With r²SCAN, we obtain for Heusler InZrAu2 (Fm-3m) a calculated electronic band gap of 0.00 eV.
With HSE06, we obtain for CeLa3Tl4S8 (R-3m) a calculated electronic band gap of 2.54 eV.
Calculations on AlH3 (Pnnm) with HSE06 yield a calculated electronic band gap of 4.39 eV. When AlH3 (R-3c) is measured, the optical gap is 3.72 eV (powder, UV-vis diffuse reflectance absorption edge).
Calculations on Zr3SrN4 (R-3m) with HSE06 yield a calculated electronic band gap of 0.00 eV.
With HSE06, we obtain for Ba2BiOsO6 (R-3) a calculated electronic band gap of 2.30 eV.
With HSE06, we obtain for TiCr2MnSe6 (R3) a calculated electronic band gap of 0.54 eV.
Calculations on ZnPo (F-43m) with HSE06 yield a calculated electronic band gap of 0.54 eV.
With HSE06, we obtain for CaFr2At4 (I4/mmm) a calculated electronic band gap of 3.66 eV.
With r2SCAN+rVV10, we obtain for Ca2RbCl5 (Immm) a calculated electronic band gap of 5.23 eV.
With r²SCAN, we obtain for PbLi2SiSe3S (Cm) a calculated electronic band gap of 2.18 eV.
Calculations on BiPrTl2S4 (P2/m) with HSE06 (remark: 4f levels left out) yield a calculated electronic band gap of 1.36 eV.
With r²SCAN, we obtain for AlRu2Ce2 (Cmce) a calculated electronic band gap of 0.00 eV.